GGA-PBE predicts that zinc-blende GaP (F-43m) has a static k value of 13.0. In the lab, GaP (F-43m) shows a static permittivity of 11 (cubic).
PBE+D3(BJ) gives ZrHfS4 (P2/m, No. 10) (+2.25% shear deformation between [010] and [100]) (remark: doubtful) a static k value of 34.4.
GGA-PBEsol predicts that cotunnite-type ZrO2 (Pnma, No. 62) has a static k value of 27.2. Experiment gives ZrO2 (phase not stated) a static permittivity of 25 (gate dielectric).
GGA-PBE predicts that rock-salt CsBr (Fm-3m, No. 225) has a static k value of 6.1. Experiment gives CsBr (Pm-3m) a static permittivity of 6.67.
PBE+D3(BJ) gives MoWS2Se2 (P3m1, No. 156) a static k value of 13.2.
GGA-PBEsol gives AlAsO4 (I-4, No. 82) (-3% [001] uniaxial strain) a static k value of 4.3.
GGA-PBE predicts that Al2PAs (P3m1) (on the lattice of Ga2PAs) has a static k value of 11.0.
GGA-PBE predicts that Ti2PbSrO6 (I4mm, No. 107) has a static k value of 94.5. In the lab, Ti2PbSrO6 (alloy, P4mm) shows a static permittivity of 813 (298 K, dielectric measurement at 100 Hz).
GGA-PBEsol gives lithium niobite (NbLiO2) ((11-20) in-plane biaxial strain of +1%, no out-of-plane cell relaxation) a static k value of 15.3.
GGA-PBE gives Sc2GaN3 (Immm) (at 5 GPa) a static k value of 68.4.
LDA gives LiZnN (P-43m) (remark: doubtful) a static k value of 15.9.
PBE+D3(BJ) predicts that NaH (Fm-3m) has a static k value of 8.7.
GGA-PBEsol predicts that LaMg2Te3F (P-6m2, No. 187) (biaxial ε∥ = +2.4%, (0001) plane) (remark: doubtful) has a static k value of 21.7.
GGA-PBEsol predicts that LuF3 (P-3m1, No. 164) (+4.5% shear deformation between [1-100] and [11-20]) has a static k value of 11.0. As measured, unstrained LuF3 (Pnma) has a static permittivity of 9.093 (along a, 295 K, polarized infrared reflectance).
PBE+D3(BJ) predicts that Sb2S3 (Pnma, No. 62) (remark: doubtful) has a static k value of 74.1. Measurements on it find a static permittivity of 180 (stibnite, along c, 298 K, at 1 kHz).
GGA-PBE gives TiO2 (P6_222, No. 180) a static k value of 8.5. Measurements on TiO2 (phase not stated) find a static permittivity of 85 (ceramic, 298 K).
GGA-PBEsol gives In2Te5 (I4/m, No. 87) (uniaxial ε_[001] = +2.25%, ε⊥ = 0) (remark: doubtful) a static k value of 24.1.
GGA-PBE gives GeSi2N4 (R3m, No. 160) (-1.5% [0001] uniaxial strain) a static k value of 13.6.
GGA-PBEsol predicts that NbYO4 (P2/c, No. 13) (biaxial ε∥ = -2%, (010) plane) has a static k value of 16.3.
r²SCAN predicts that SrKCO3F (P-6m2, No. 187) (+1.5% [0001] uniaxial strain) has a static k value of 10.1.
GGA-PBEsol gives NaCl-type KH a static k value of 7.6.
GGA-PBEsol gives AlGa2InO6 (R3, No. 146) (biaxial ε∥ = +2.4%, (0001) plane) a static k value of 15.7.
GGA-PBEsol gives Zn3CdS3Se (R3m, No. 160) (biaxial ε∥ = +3%, (0001) plane) (remark: doubtful) a static k value of 10.4.
GGA-PBEsol gives 4H-ZnS (+4.5% shear deformation between [11-20] and [1-100]) a static k value of 9.0. In experiments on ZnS (sphalerite, F-43m), the static permittivity is 8.32 (single crystal, clamped (constant strain)).